Calculated properties

At the DFT-r2SCAN level, anatase IrO2 in I41/amd shows a near-Fermi-level density of states (DOS, window half-width ≈ 0.4 eV) of 0.511 states/eV per atom. According to PET-MAD-S 1.6 (machine-learned potential), a neutral Ge vacancy (next to 2 Ge and 2 Si) in SiGe in Cm (30-atom cell, Ge-rich) has an E_f of 3.51 eV. According to DFT-HSE06, the (11-20) surface of InGa2PAs2 in P3m1 (8.1 Å film) has a calculated energy gap of 1.78 eV. At the PBEsol+D3 level, a two-dimensional structure of GeS2 in P42/nmc, tetragonal (1 monolayer) shows a direction-averaged hole mass mh (harmonic mean) of 0.675 mₑ. Experimentally, the (110) surface of InSb (F-43m) has an electron affinity of 4.59 eV (single crystal, (110) face, photoelectric threshold minus gap). At the WC level, the InSb(110) surface (thickness t = 18.4 Å) shows an electron affinity χ of 4.01 eV. Measurements on Fe2As (P4/nmm) find a = 3.63, c = 5.97 Å (Cu2Sb type). According to DFT-PBE, Cu2Sb-type Fe2As has a length of lattice vector a of 3.669 Å, a lattice parameter c of 5.786 Å, a crystallographic density Dx of 7.955 g/cm^3, a mean nearest-neighbor separation of 2.405 Å and a minimum interatomic distance of 2.393 Å. At the SevenNet-l3i5 (machine-learned potential) level, PbAs2O6 in P-31m, trigonal shows an average volume per atom of 13.3 Å³ per atom. According to SevenNet-0+D3(BJ) (machine-learned potential), Ga8As7S in Cm, monoclinic (two dopants in close proximity) has an E(pair) − E(isolated defects) of 0.106 eV. Measurements on GeS0.5Se0.5 (alloy, Pnma) find an ionisation energy of 5.6 eV (XPS). At the RPBE level, the ordered GeS0.5Se0.5(010) surface in Cm, monoclinic (thickness t = 5.8 Å) shows an E_vac − E_VBM of 4.56 eV. According to DFT-PBE, ordered Ga0.8Al0.2P in Imm2, orthorhombic has a softest optical mode frequency at q = 0 (negative if unstable) of 79.94 1/cm. At the SevenNet-0+D3(BJ) (machine-learned potential) level, Cl at the S position (Cl_S) (site 3 of 3) in ordered In0.5Ga0.5S0.75Se0.25 in P3m1, trigonal (1 in every 12 substituted) shows an energy of substitution of -0.44 eV. According to DFT-PBEsol, a neutral Mg-on-Si antisite in CaMgSi in Pnma (24-atom cell, from the pure elements) has an E_f of 2.22 eV. In the lab, AlSb (F-43m) shows a volume of 28.86 Å³/atom (diffraction). According to PET-OMat-S (machine-learned potential), AlSb in Cmcm, orthorhombic has an average volume per atom of 24.7 Å³ per atom. According to DFT-r2SCAN, Se at the O position (Se_O) in NbO in Pm-3m, cubic (1 in every 12 substituted) has a near-Fermi-level density of states (DOS, window half-width ≈ 0.4 eV) of 0.376 states/eV per atom. According to DFT-PBEsol, the neutral Ba vacancy (V_Ba) in BaInBO3F2 in P-62c, hexagonal (48 atoms/cell) has a mean radial shift ⟨Δr⟩ of the defect's first neighbours (negative if inward) of 0.133 Å and a largest displacement magnitude among host-lattice atoms of 0.247 Å. At the r2SCAN+D3(BJ) level, a two-dimensional structure of 2H-SnS2 (2-layer-thick film) shows a direction-averaged hole mass mh (harmonic mean) of 0.448 mₑ. At the DFT (LDA) level, the TaW(010) surface in Imma, orthorhombic (thickness t = 9.1 Å) shows a WF of 4.95 eV. At the DFT-PBE level, GeSi2N4 in Cc, monoclinic shows a length of lattice vector a of 6.601 Å, a length of lattice vector b of 9.420 Å and a lattice parameter c of 5.740 Å. According to DFT-PBEsol, the (11-20) surface of KBiS2 in R-3m (10.2 Å film) has an E_vac − E_VBM of 4.39 eV. At the DFT-HSE06 level, the (001) surface of Sc2AlN3 in Cmcm (8.7 Å film) shows an electron affinity χ of 2.33 eV. According to DFT-PBEsol, the TiSnS4(110) surface in Imma, orthorhombic (thickness t = 7.5 Å) has an electron affinity χ of 5.51 eV. At the DFT-PBE level, ordered Cd0.2Hg0.2Zn0.6S in R3m, rhombohedral (remark: doubtful: it includes the strain energy of another functional's geometry) shows a formation energy from the elements of -0.63 eV atom⁻¹. According to DFT-PBE, Ta at the Nb position (Ta_Nb) in Ti2NbCN2 in P-3m1, trigonal (x_Ta = 11.1%) has a length of lattice vector a of 3.054 Å, a lattice parameter c of 7.574 Å, an average nearest-neighbor distance at the 6-coordinate dopant site of 2.154 Å and a relative variation of the volume per atom of 0.152 %. According to PBE+D3(BJ), the neutral Hf vacancy (V_Hf) in HfSnPtSe6 in P3m1, trigonal (36 atoms/cell) (remark: doubtful) has a total spin moment per cell of 0.138 μ_B and a highest spin moment of any atom of 0.019 μ_B. According to DFT-PBE, the CaZn2Sb2(11-20) surface in P-3m1, trigonal (thickness t = 6.7 Å) has a mean nearest-neighbor separation of 2.778 Å, an extent of the slab's atomic coordinates along the surface normal of 4.943 Å and a minimum interatomic distance of 2.671 Å. According to rev-vdW-DF2, SnHfO3 in R-3 has an average volume per atom of 17.2 Å³ per atom. At the PBE0@PBE level, the In2GaPAs2(010) surface in Cm, monoclinic (thickness t = 4.2 Å) shows a calculated direct band gap of 3.036 eV. According to DFT-PBEsol, CsRbAg4I6 in Amm2 has an average ε∞ of 4.330 and an orientationally averaged refractive index in the long-wavelength limit of 2.081. According to MACE-MPA-0 (machine-learned potential), Pb3ZrHfSnO9 in Cm, monoclinic has an average volume per atom of 14.8 Å³ per atom. At the DFT-PBEsol level, the PtPdSi(110) surface in F-43m, cubic (thickness t = 4.1 Å) (remark: doubtful: it includes the strain energy of another functional's geometry) shows a specific surface energy of 1.60 J/m2. In the lab, AlAs (F-43m) shows a volume of 22.67 Å³/atom (diffraction). According to GFN1-xTB (tight binding), zinc-blende AlAs in F-43m has an average volume per atom of 21.7 Å³ per atom. According to DFT-PBEsol, Cs2PdCl6 in Fm-3m has an average volume per atom of 29.2 Å³ per atom.